## Ba2MgS3 [P-3m1]
HSE results
electron effective mass: 0.44 m_e

## bismuth(III) telluride (Bi2Te3) [P-3m1], +2% (0001) biaxial strain
HSE06+D3 results
electron effective mass: 0.13 m_e
experiment: unstrained Bi2Te3 (tetradymite, R-3m): electron mass = 0.58 m_e (density-of-states)

## La2CrAlO6 [P4/mmm]
HISS results
remark: not the ground state
magnetic moment: 0.30 μB/atom

## Mg2Zn2SeTe3 [P3m1]
r²SCAN results
electron effective mass: 0.15 m_e

## Ga3Al3P4N2 [P3m1]
PBE0 results
volume: 16.8 Å³/atom

## Ni7SiAs2 [I4/mmm]
r²SCAN results
density of states within about 0.2 eV of the Fermi level: 0.410 states/eV per atom

## Co2Ga3 [P-4c2]
SevenNet-0 (machine-learned potential) results
remark: without LO-TO splitting
highest zone-center phonon: 301 cm-1

## Ti3GeN2 [P63/mmc]
r²SCAN+rVV10 results
theoretical band gap: 0.00 eV

## Fe3Ir2PdNi6 [Pmm2], +2.4% biaxial strain in the (001) plane
HSE results
theoretical band gap: 0.00 eV

## InGaCdO4 [R3m]
MS2 results
volume: 12.8 Å³/atom

## alpha-PbO2-type titania
GGA-PBEsol results
shear modulus (Hill average): 88.33 GPa
Young's modulus (Hill average): 234.0 GPa
Poisson's ratio (Hill average): 0.325
longitudinal speed of sound in a polycrystal: 8.845 km/s
transverse speed of sound in a polycrystal: 4.507 km/s
experiment: TiO2 (phase not stated): shear modulus = 113 GPa (polycrystal, 298 K); TiO2 (rutile, P42/mnm): Poisson's ratio = 0.27, longitudinal speed of sound = 9.21 km/s (isotropic polycrystalline average), transverse speed of sound = 5400 m/s (average value); TiO2 (tetragonal): Young's modulus = 280 GPa

## Fe3Al [Fm-3m]
r²SCAN results
remark: doubtful
volume: 12.1 Å³/atom

## Ho2CN2O2 [P-3m1], at 20 GPa
CAM-B3LYP results
magnetic moment: 1.14 μB/atom

## Y4Ag3Zn [P4/mmm], +2% biaxial strain in the (001) plane
GGA-PBEsol results
density of states within about 0.2 eV of the Fermi level: 0.727 states/eV per atom
energy relative to the unstrained cell: 4.699 meV/atom
mean in-plane stress, positive in tension: 1.892 GPa

## hcp Ru [P63/mmc], -1.6% biaxial strain in the (0001) plane
r²SCAN results
density of states within about 0.2 eV of the Fermi level: 0.741 states/eV per atom
mean Fermi velocity: 7.411 10⁵ m/s
mean in-plane stress, positive in tension: -12.15 GPa

## silicon phosphide (SiP) [R-3m]
vdW-DF-C09 results
volume: 20.2 Å³/atom
experiment: SiP (Cmc21): volume = 20.64 Å³/atom (293 K, diffraction)

## TiSn2NbSe8 [P3m1], -3% biaxial strain in the (0001) plane
r²SCAN+rVV10 results
density of states within about 0.4 eV of the Fermi level: 0.263 states/eV per atom
energy relative to the unstrained cell: 21.10 meV/atom
mean in-plane stress, positive in tension: -4.873 GPa

## NbWMo2Se8 [Imm2]
TM results
density of states within about 0.4 eV of the Fermi level: 0.279 states/eV per atom

## Ca2YTe3 [P-3m1]
HSE results
bulk modulus: 47 GPa

## Ag6BiAsO8 [R3]
GGA-PBEsol results
remark: doubtful: it relaxed to a cell whose proportions differ from the given one's by over 8%
volume: 14.1 Å³/atom

## Be2Zn5S4Se3 [R3m]
HSE results
theoretical band gap: 3.13 eV

## Cu2HgGeSeTe3 [Cm]
GGA-PBEsol results
density of states within about 0.2 eV of the Fermi level: 0.078 states/eV per atom

## SeO2 [P42/mnm]
rev-vdW-DF2 results
volume: 12.0 Å³/atom
experiment: SeO2 (P42/mbc): volume = 14.75 Å³/atom (286 K, diffraction)

## NbRuCoAl9 [R3]
PET-OMat-S (machine-learned potential) results
bulk modulus: 116 GPa